compound & symmetry & system & functional & remark & result & measured \\
\hline
orthorhombic Ba$_3$GeO & No. 62 & - & DFT (PBEsol) & - & mean atomic volume 29.8 A^3/atom & - \\
W3Mo3Cr2N8 & P3m1 & Sn substituting for Mo (site 2 of 3), 16.7% Sn & DFT (PBEsol) & - & electronic density of states near the Fermi level (within about 0.4 eV) 0.463 states/eV per atom & - \\
orthorhombic Au$_4$Pd$_3$ & No. 71 & - & hybrid DFT (HSE06) & - & mean atomic volume 16.4 A^3/atom & - \\
orthorhombic In$_2$Ga$_3$AsSb$_4$ & No. 44 & - & HISS & - & computed energy gap 0.61 eV & - \\
orthorhombic Fe$_3$CoB$_2$ & No. 42 & - & DFT (r2SCAN) & - & computed energy gap 0.00 eV & - \\
tetragonal GaAl$_2$P$_2$As & No. 119 & $\mathrm{Pb_{Al}}$ defect, with 5.56% lead & DFT (r2SCAN) & - & computed largest gap near E$_F$ 1.095 eV; computed energy of the lowest unoccupied state relative to the highest occupied state 0.000 eV & - \\
monoclinic CsCdInP$_2$ & No. 12 & (100) face, thickness t = 20.5 Å & TASK & - & VBM depth below vacuum 3.49 eV & - \\
tetragonal In$_{2}$ZnNiRh$_{4}$ & #123 & Ag-on-Zn substitution, 1 in 4 & BEEF-vdW & - & electronic density of states near the Fermi level (within about 0.4 eV) 0.716 states/eV per atom; spin polarization near the Fermi level -36.72 %; net spin magnetisation per cell 8.074 Bohr magnetons; highest spin magnetic moment among all atomic sites 0.917 Bohr magnetons & - \\
rhombohedral CuBiSeTe & No. 166 & two-dimensional structure, 1 ML & HSE06+D3 & - & computed smallest direct gap 0.997 eV & - \\
tetragonal Sc$_2$PdCu$_2$ & No. 139 & (100) face, thickness t = 9.9 Å & hybrid DFT (HSE06) & - & electronic density of states near the Fermi level (within about 0.2 eV) 0.321 states/eV per atom & - \\
monoclinic Nb$_3$MoCo$_8$ & No. 8 & neutral $\mathrm{Va_{Co}}$ defect (site 2 of 6), periodic cell with 36 atoms & hybrid DFT (HSE06) & - & electronic density of states near the Fermi level (within about 0.4 eV) 0.762 states/eV per atom & - \\
LaPt2ZnSi & P4/nmm & (100) surface, 4.2 Å film & DFT (PBEsol) & - & work function Φ 3.54 eV & - \\
orthorhombic SrCaZnAs$_2$ & No. 36 & (100) face, thickness t = 8.5 Å & hybrid DFT (HSE06) & - & VBM depth below vacuum 4.04 eV & - \\
tetragonal Co$_2$ZnAl$_3$ & No. 123 & (101) face, thickness t = 8.2 Å & PBEsol+DMFT & - & long-time d-shell moment in the paramagnet (maximum over sites) 0.433 Bohr magnetons; maximum short-time (τ = 0) d-shell moment 1.388 Bohr magnetons; quasiparticle mass enhancement factor m*/m$_b$ 1.547 & - \\
M-type yttrium orthotantalate & - & $\mathrm{Ir_{Ta}}$ defect, on 1 of 4 sublattice sites & hybrid DFT (HSE06) & - & computed largest gap near E$_F$ 1.610 eV; computed energy of the lowest unoccupied state relative to the highest occupied state 1.610 eV; net spin magnetisation per cell 2 Bohr magnetons; highest spin magnetic moment among all atomic sites 0.944 Bohr magnetons & undoped YTaO4 (C2/c): band gap = 5.0 eV (transmittance) \\
MnN4H8Cl2 & C2/m & neutral Mn-on-Cl antisite, 30-atom cell, from the pure elements & DFT (PBEsol) & - & defect formation enthalpy ΔH$_f$ 7.06 eV & - \\
tetragonal TiPd$_2$ & No. 139 & - & hybrid DFT (HSE06) & - & electronic density of states near the Fermi level (within about 0.2 eV) 0.478 states/eV per atom; average Fermi velocity 4.101 10⁵ m/s & - \\
Pt2B & P63/mmc & Fe substituting for Pt, 1 in 16 & BLYP & doubtful: it includes the strain energy of another functional's geometry & substitution energy 0.16 eV & - \\
orthorhombic NiAgIn$_2$ & No. 44 & - & HISS & - & computed energy gap 0.00 eV & - \\
orthorhombic HfSn$_2$SiO$_8$ & No. 71 & - & DFT (r2SCAN) & - & ρ 7.118 g/cm³; average nearest-neighbour interatomic distance 1.907 Å; a 6.156 Å; b lattice parameter 6.532 Å; c-axis length 6.636 Å; Sn–neighbour distance averaged over the 6 closest atoms 2.059 Å & - \\
tetragonal NiCu$_2$Al & No. 139 & - & DFT-LDA & - & electronic density of states near the Fermi level (within about 0.4 eV) 0.433 states/eV per atom & - \\
cubic Sr$_4$BiTe$_3$ & No. 221 & $\mathrm{I_{Te}}$ defect, on 1 of 12 sublattice sites & TM & doubtful: it includes the strain energy of another functional's geometry & substitution energy -1.06 eV & - \\
hexagonal Nb$_2$Cr$_3$Si & No. 194 & - & DFT (r2SCAN) & - & electronic density of states near the Fermi level (within about 0.4 eV) 0.516 states/eV per atom & - \\
monoclinic Rh$_7$In$_3$ & No. 12 & - & DFT (r2SCAN) & - & enthalpy of formation -0.22 eV per atom & - \\